{"compound": "Fe5CoPd2Ni2", "space_group": "P4/mmm, #123", "method": "MACE-MPA-0 (machine-learned potential)", "B0 [GPa]": 160}
{"compound": "Cd2HgZn2S5", "space_group": "Cm, #8", "method": "SevenNet-0 (machine-learned potential)", "B0 [GPa]": 57}
{"compound": "Zr6Al2P", "space_group": "P-62m, #189", "method": "PBEsol", "B0 [GPa]": 120}
{"compound": "zinc-blende magnesium sulfide", "experiment": "MgS (Fm-3m): bulk modulus 78.9 GPa (powder, high-pressure equation of state)", "method": "AFQMC", "B0 [GPa]": 61}
{"compound": "VSi2O6", "space_group": "C2/c", "method": "CHGNet 0.3.0 (machine-learned potential)", "B0 [GPa]": 73}
{"compound": "Cu5O8", "space_group": "F-43m, #216", "method": "r2SCAN", "remark": "doubtful", "B0 [GPa]": 133}
{"compound": "La4Zn8In3Ga", "space_group": "Fmm2, #42", "method": "SevenNet-0 (machine-learned potential)", "B0 [GPa]": 54}
{"compound": "InAlGa2P2Sb2", "space_group": "P1, #1", "method": "PET-OMAD-S (machine-learned potential)", "B0 [GPa]": 60}